PBEsol predicts that TaNbC2 (P-6) (-2.4% biaxial strain in the (0001) plane) has a mean atomic volume of 11.5 Å³/atom.

PW91 gives beta′-AgZn a mean atomic volume of 16.1 Å³/atom. When it is measured, the volume is 15.72 Å³/atom (diffraction).

PBEsol gives KF (Fm-3m) (+1% uniaxial strain along [001]) a mean atomic volume of 18.8 Å³/atom. Experiment gives unstrained KF (Fm-3m) a volume of 19.11 Å³/atom (diffraction).

PET-OMAD-S (machine-learned potential) predicts that Pb2SnTiO6 (#160) (-2% biaxial strain in the (0001) plane) has a mean atomic volume of 12.6 Å³/atom.